SnNa2MgSe4 (space group No. 82) by r2SCAN+SOC => formation energy -1.06 eV/atom
PtIrCu2Al6 (space group P3m1) by rSCAN (remark: doubtful: it includes the strain energy of another functional's geometry) => formation energy -0.65 eV/atom
AgRb5O2Se (space group No. 123) by hybrid DFT (HSE06) => formation energy -0.99 eV/atom
HgMg2SeTe2 (space group C222) by MACE-MPA-0 (machine-learned potential) => formation energy -0.64 eV/atom
Cu2SrGeS4 (space group No. 121) by hybrid DFT (HSE06) (remark: doubtful: it includes the strain energy of another functional's geometry) => formation energy -0.88 eV/atom
Ni4Ta3 (space group No. 139) by PET-OMat-S (machine-learned potential) => formation energy -0.28 eV/atom
GaInAs2 (space group No. 156) by RPA@r2SCAN => formation energy -0.33 eV/atom
NiAs-type SnPt (space group No. 194) by MACE-MPA-0 (machine-learned potential) => formation energy -0.59 eV/atom [experiment: formation enthalpy -117.2 kJ/mol, or -0.6071 eV/atom (298 K, direct calorimetry)]
TaCu3 (space group Pmmn) by WC (remark: doubtful: it includes the strain energy of another functional's geometry) => formation energy 0.08 eV/atom
La2SbTe (space group No. 67) by vdW-DF3-opt2 => formation energy -1.49 eV/atom
VLiSe2 (space group No. 160) by DFT (r2SCAN) => formation energy -1.04 eV/atom
Ru3As (space group No. 223) by SevenNet-0 (machine-learned potential) => formation energy 0.20 eV/atom
CaLiCl3 (space group No. 36) by HSE06+D3(BJ) (remark: doubtful: it includes the strain energy of another functional's geometry) => formation energy -2.39 eV/atom
Ag4La5Si (space group No. 123) by DFT (PBEsol) => formation energy -0.30 eV/atom
SrMgNi4Sn2 (space group R-3m) by OFR2 (remark: doubtful: it includes the strain energy of another functional's geometry) => formation energy -0.23 eV/atom
Al7P6Sb (space group No. 160) by DFT (PBEsol) => formation energy -0.47 eV/atom
CrMn (space group No. 129) by DFT (PBEsol) => formation energy 0.03 eV/atom
TaNi3AlGa (space group Pmma) by DFT (PBEsol) => formation energy -0.45 eV/atom
IrCaNaH6 (space group No. 131) by RPA@r2SCAN => formation energy -0.55 eV/atom
NiMo2Si2 (space group C2/m) by PET-OMat-S (machine-learned potential) => formation energy -0.35 eV/atom
Al3IrCu2 (space group No. 123) by hybrid DFT (HSE06) (remark: doubtful: it includes the strain energy of another functional's geometry) => formation energy -0.52 eV/atom
Cr3Ti5 (space group No. 123) by PET-OMat-S (machine-learned potential) => formation energy 0.04 eV/atom
Au2ScO4 (space group No. 88) by DFT (r2SCAN) => formation energy -1.37 eV/atom
InAl4BAs6 (space group Cm) by rMS-RPBEl => formation energy -0.27 eV/atom
BaMgBiTaO6 (space group F-43m) by DFT (PBEsol) => formation energy -2.46 eV/atom
Pt7Ti (space group No. 139) by vdW-DF2 (remark: doubtful: it includes the strain energy of another functional's geometry) => formation energy -0.30 eV/atom
Zr2AuIn3 (space group R-3m) by SOGGA11 => formation energy -0.26 eV/atom
Sn2In2AgLiSe8 (space group No. 44) by PET-OMAD-S (machine-learned potential) => formation energy -0.48 eV/atom
RuTiO4 (space group No. 12) by vdW-DF2 (remark: doubtful: it includes the strain energy of another functional's geometry) => formation energy -2.21 eV/atom
Ir3MnLa2P4 (space group No. 115) by SevenNet-0 (machine-learned potential) => formation energy -0.95 eV/atom
Co2Ni3Pt5Cu6 (space group P1), P1 order with 41% unlike pairs by DFT (r2SCAN) => formation energy -0.01 eV/atom
LiZrGe (space group No. 139) by PET-OMat-S (machine-learned potential) => formation energy -0.59 eV/atom